Calculated properties

When Ba4Tl3InSb4 [Cm] is calculated with HSE06 hybrid DFT (remark: doubtful: it includes the strain energy of another functional's geometry), the mixing enthalpy with respect to P63mc BaTlSb and P63mc BaInSb is 1.705 meV/atom.

When MgHfN2 [R-3m] (-1.5% uniaxial strain along [0001], other dimensions held) is calculated with rVV10, the theoretical min. direct gap is 2.336 eV.

We ran PET-MAD-S 1.6 (machine-learned potential) on Cs2Li2SSe [No. 99] and found that its C44 is 14.44 GPa, its Poisson's ratio (Voigt–Reuss–Hill average) is 0.228, its longitudinal wave velocity of the polycrystalline aggregate is 3.217 km s⁻¹, its isotropic aggregate V_S is 1.910 km s⁻¹ and its Debye temperature (elastic) is 209.1 K.

When Zr2GaSb3 [No. 115] is calculated with rVV10, the density of states within about 0.2 eV of the Fermi energy is 0.376 states/eV per atom.

We ran SevenNet-0 (machine-learned potential) on Ca2MgNSb [No. 123] and found that its lowest ω_opt(Γ) (< 0 if imaginary) is 46.73 cm-1.

When V3PdCu [No. 107] is calculated with PET-OMat-S (machine-learned potential), the C44 is 47.66 GPa, the Poisson's ratio (Voigt–Reuss–Hill average) is 0.371, the longitudinal wave velocity of the polycrystalline aggregate is 5.521 km s⁻¹, the isotropic aggregate V_S is 2.502 km s⁻¹ and the Debye temperature (elastic) is 352.8 K.

We ran SCAN on Zr2ZnAl3 [No. 166] (remark: doubtful: it includes the strain energy of another functional's geometry) and found that its heat of formation is -0.6 eV/atom.

We ran HSEsol on Mg2Ag4Si2SeS7 [No. 6] (remark: doubtful: it includes the strain energy of another functional's geometry) and found that its mixing enthalpy with respect to Pmn21 MgAg2SiSe4 and Pmn21 MgAg2SiS4 is 6.056 meV/atom.

When ordered Mg0.2Cd0.8Te [No. 119] (-3% isotropic strain within the (001) plane) is calculated with PET-OMat-S (machine-learned potential) (remark: without LO-TO splitting), the ω_max(Γ) is 272 cm-1.

We ran r2SCAN meta-GGA on Nb2Mn3Sn [R-3m] and found that its heat of formation is 0.0 eV/atom.

We ran DFT (PBEsol) on CdGa2SiO6 [R3] and found that its Hill-averaged shear modulus G_H is 74.09 GPa, its VRH Young's modulus is 198.1 GPa, its C11 is 355.5 GPa, its C12 is 181.2 GPa, its C13 is 113.2 GPa and its C33 is 313.8 GPa.

We ran PET-OMAD-S (machine-learned potential) on Ti5W3 [No. 123] and found that its Hill-averaged shear modulus G_H is 21.15 GPa, its VRH Young's modulus is 60.46 GPa, its C11 is 185.4 GPa, its C12 is 130.7 GPa, its C13 is 128.1 GPa and its C33 is 149.4 GPa.

We ran TM on PtPdAl2 [Fm-3m] and found that its volume is 14 Å³ per atom.

We ran r2SCAN meta-GGA on Na2TiWN4 [No. 82] and found that its highest zone-center phonon frequency of the computed cell is 993.7 cm-1.

We ran PET-MAD-S 1.6 (machine-learned potential) on ordered Ga0.25Al0.75Sb [No. 160] and found that its volume is 29 Å³ per atom.

When Pb2GaNbO6 [No. 123] is calculated with DD-PBE0, the theoretical min. direct gap is 2.222 eV.

When ordered Cd0.75Zn0.25Te [No. 38] (-1.5% [100] uniaxial strain) is calculated with r2SCAN+rVV10+SOC, the volume is 33 Å³ per atom.

We ran optB88-vdW on elpasolite Cs2KScCl6 [No. 225] and found that its volume is 32 Å³ per atom.

When Ti2Pb [Cmcm] is calculated with r2SCAN meta-GGA, the volume is 19 Å³ per atom.

When 8H-zinc sulfide is calculated with MACE-MPA-0 (machine-learned potential), the volume is 20 Å³ per atom. When it is measured, the volume is 19.71 Å³/atom (8-layer polytype, diffraction).

When YSc4InN6 [No. 164] is calculated with PET-OMAD-S (machine-learned potential), the C44 is 116.6 GPa, the Poisson's ratio (Voigt–Reuss–Hill average) is 0.224, the longitudinal wave velocity of the polycrystalline aggregate is 8.167 km s⁻¹, the isotropic aggregate V_S is 4.873 km s⁻¹ and the Debye temperature (elastic) is 703.8 K.

We ran HSE06 hybrid DFT on Zr2Hf2CoIrSi4 [No. 21] and found that its volume is 17 Å³ per atom.

When Cd5Al3 [No. 123] is calculated with DFT-LDA, the density of states within about 0.2 eV of the Fermi energy is 0.353 states/eV per atom.

We ran HSE06 hybrid DFT on KCuO [No. 139] (-1.5% isotropic strain within the (001) plane) (remark: without LO-TO splitting) and found that its ω_max(Γ) is 611 cm-1.